Simulation summary

Hf<sub>2</sub>Mn<sub>4</sub>NbTa (space group P4/mmm, no. 123), 1/1 superlattice by PBEsol → volume per atom 14 A^3/atom
CsKCAs2 (space group C2/m), 2 + 2 superlattice by PET-OMAD-S (machine-learned potential) → volume per atom 35 A^3/atom
S<sub>2</sub>Se<sub>6</sub>SnTiZr<sub>2</sub> (space group Cm, no. 8), 2/2 superlattice by rVV10 → volume per atom 25 A^3/atom
Si2SnGe (space group P-4m2), 3 + 3 superlattice by GFN1-xTB (tight binding) → volume per atom 25 A^3/atom
GaBiS (space group C2/m) by HSE06+D3 → volume per atom 28 A^3/atom
Co<sub>2</sub>ScTi<sub>4</sub>Y (space group P-1, no. 2), 2/2 superlattice by PBEsol → volume per atom 17 A^3/atom
Zn2SiGeP4 (space group Pc), 2 + 2 superlattice by PBEsol → volume per atom 19 A^3/atom
CdK<sub>4</sub>PbSnZn (space group Cm, no. 8) by r2SCAN → volume per atom 37 A^3/atom
Zn4Ga2MgAl (space group C2/m), 1 + 1 superlattice by PBEsol → volume per atom 16 A^3/atom
Co<sub>2</sub>FePd<sub>8</sub>Pt (space group Pm, no. 6) by MACE-MPA-0 (machine-learned potential) → volume per atom 15 A^3/atom
In2Ga2P2AsSb (space group P-4), 2 + 2 superlattice by PBEsol → volume per atom 25 A^3/atom
cubic SiV<sub>3</sub> by r2SCAN → volume per atom 13 A^3/atom [measured: volume = 13.03 Å³/atom (diffraction)]
A15 AlNb<sub>3</sub> (space group Pm-3n, no. 223) by PBEsol → volume per atom 17 A^3/atom
FeMn<sub>3</sub>Nb<sub>4</sub> (space group Pmmm, no. 47) by PBEsol → volume per atom 14 A^3/atom
LaBrClI (space group P-1), 2 + 2 superlattice by PBEsol → volume per atom 31 A^3/atom
AsHfV<sub>2</sub> (space group Cmcm, no. 63) by PET-MAD-S 1.6 (machine-learned potential) → volume per atom 16 A^3/atom
1T-GeS<sub>2</sub> (space group P-3m1, no. 164) by r2SCAN+D3(BJ) → volume per atom 20 A^3/atom [measured: GeS2 (I-42d): volume = 22.88 Å³/atom (diffraction)]
TaTi (space group Pm-3m), 1 + 1 superlattice by r2SCAN → volume per atom 17 A^3/atom
BiIn<sub>2</sub>NiPd (space group P3m1, no. 156) by r2SCAN → volume per atom 21 A^3/atom
NbS<sub>2</sub>Se<sub>2</sub>W (space group P3m1, no. 156), 4/4 superlattice by r2SCAN+D3(BJ) → volume per atom 20 A^3/atom
HfNZr (space group P2/m, no. 10) by r2SCAN → volume per atom 16 A^3/atom
γ-CuTi-type AgTi by r2SCAN → volume per atom 17 A^3/atom [measured: AgTi (P4/mmm): volume = 17.17 Å³/atom (diffraction)]
Cr<sub>2</sub>W (space group Fd-3m, no. 227) by PBEsol → volume per atom 13 A^3/atom
Ag<sub>2</sub>InS<sub>4</sub>Sc (space group P222<sub>1</sub>, no. 17), 2/2 superlattice by HSE06 → volume per atom 25 A^3/atom